Computed values

GGA-PBE predicts that Co2ZrSi6 (I4/mmm, tetragonal) (remark: without LO-TO splitting) has a highest-frequency Γ mode without LO–TO splitting of 398 cm^-1.

rVV10 gives In2NP (P-6m2, hexagonal) (remark: without LO-TO splitting) a highest-frequency Γ mode without LO–TO splitting of 448 cm^-1.

PET-MAD-S 1.6 (machine-learned potential) gives Hf3Si3As8 (Imm2, orthorhombic) (remark: without LO-TO splitting) a highest-frequency Γ mode without LO–TO splitting of 390 cm^-1.

Experimentally, unstrained HfSiO4 (I41/amd) has a highest zone-centre phonon of 1022 cm⁻¹ (powder, Raman spectroscopy). r²SCAN predicts that zircon-type hafnium silicate (applied [100]–[001] shear of +2.25%) (remark: without LO-TO splitting) has a highest-frequency Γ mode without LO–TO splitting of 1028 cm^-1.

PET-OMat-S (machine-learned potential) predicts that orthorhombic iron ditelluride (-1% axial strain in the [010] direction) (remark: without LO-TO splitting) has a highest-frequency Γ mode without LO–TO splitting of 264 cm^-1.

MACE-MPA-0 (machine-learned potential) gives Mg3Cu4O7 (R3m, rhombohedral) (remark: without LO-TO splitting) a highest-frequency Γ mode without LO–TO splitting of 553 cm^-1.

GGA-PBEsol gives ScAlO3 (scandium aluminate) (R3c, rhombohedral) (remark: without LO-TO splitting) a highest-frequency Γ mode without LO–TO splitting of 697 cm^-1.

SevenNet-l3i5 (machine-learned potential) predicts that BaYAs (I4/mmm, tetragonal) (remark: without LO-TO splitting) has a highest-frequency Γ mode without LO–TO splitting of 166 cm^-1.

Measurements on unstrained TiO2 (anatase, I41/amd) find a highest zone-centre phonon of 639 cm⁻¹ (powder, Raman). GGA-PBEsol gives anatase titanium dioxide (I4_1/amd, tetragonal) (applied [100]–[001] shear of +3%) (remark: without LO-TO splitting) a highest-frequency Γ mode without LO–TO splitting of 624 cm^-1.

PBE+D3(BJ) gives HfTe2 (hafnium ditelluride) (P-3m1, trigonal) (remark: without LO-TO splitting) a highest-frequency Γ mode without LO–TO splitting of 185 cm^-1.

SevenNet-l3i5 (machine-learned potential) gives a sheet of ZrS2 (zirconium disulfide) (biaxial strain ε∥ = -1.5%) (remark: without LO-TO splitting) a highest-frequency Γ mode without LO–TO splitting of 364 cm^-1.

PET-OMAD-S (machine-learned potential) predicts that half-Heusler YNiBi (F-43m) (-1.5% biaxial strain in the (001) plane) (remark: without LO-TO splitting) has a highest-frequency Γ mode without LO–TO splitting of 196 cm^-1.

MACE-MPA-0 (machine-learned potential) gives TiCoGe2 (P4/mmm) (remark: without LO-TO splitting) a highest-frequency Γ mode without LO–TO splitting of 225 cm^-1.

rev-vdW-DF2 predicts that 1T-titanium diselenide (under an applied pressure of 1.5 GPa) (remark: without LO-TO splitting) has a highest-frequency Γ mode without LO–TO splitting of 308 cm^-1.

CHGNet 0.3.0 (machine-learned potential) gives FeAl (Pm-3m) (+2.4% biaxial strain in the (001) plane) (remark: without LO-TO splitting) a highest-frequency Γ mode without LO–TO splitting of 242 cm^-1.

GGA-PBEsol gives ordered PbHf0.5Zr0.5O3 (P4/mmm, tetragonal) (under an applied pressure of 3 GPa) (remark: without LO-TO splitting) a highest-frequency Γ mode without LO–TO splitting of 787 cm^-1.

Measurements on Si3N4 (P63/m) find a highest zone-centre phonon of 1047 cm⁻¹ (Raman). SevenNet-0 (machine-learned potential) predicts that willemite-II silicon nitride (remark: without LO-TO splitting) has a highest-frequency Γ mode without LO–TO splitting of 916 cm^-1.

GGA-PBE predicts that ordered HTa0.5Nb0.5O3 (R3, rhombohedral) (remark: without LO-TO splitting) has a highest-frequency Γ mode without LO–TO splitting of 1264 cm^-1.

PET-MAD-S 1.6 (machine-learned potential) gives MgReN2 (P6_3/mmc, hexagonal) (remark: without LO-TO splitting) a highest-frequency Γ mode without LO–TO splitting of 679 cm^-1.

GGA-PBE gives ordered W0.5Mo0.5N (P6_3/mmc, hexagonal) ((0001) in-plane biaxial strain of +1.5%) (remark: without LO-TO splitting) a highest-frequency Γ mode without LO–TO splitting of 541 cm^-1.

SevenNet-l3i5 (machine-learned potential) gives Co3PtGeSi3 (R3, rhombohedral) (remark: without LO-TO splitting) a highest-frequency Γ mode without LO–TO splitting of 378 cm^-1.

PET-MAD-S 1.6 (machine-learned potential) gives SnGeO4 (Cmmm) (+1% biaxial strain in the (001) plane, other dimensions held) (remark: without LO-TO splitting) a highest-frequency Γ mode without LO–TO splitting of 777 cm^-1.

MEAM (force field) predicts that Mn2FeNi3 (Cmmm) (remark: doubtful: it relaxed to a cell whose proportions differ from the given one's by over 8%; without LO-TO splitting) has a highest-frequency Γ mode without LO–TO splitting of 280 cm^-1.

r²SCAN predicts that LaHg2 (P6/mmm, hexagonal) ((0001) in-plane biaxial strain of -1%) (remark: without LO-TO splitting) has a highest-frequency Γ mode without LO–TO splitting of 124 cm^-1.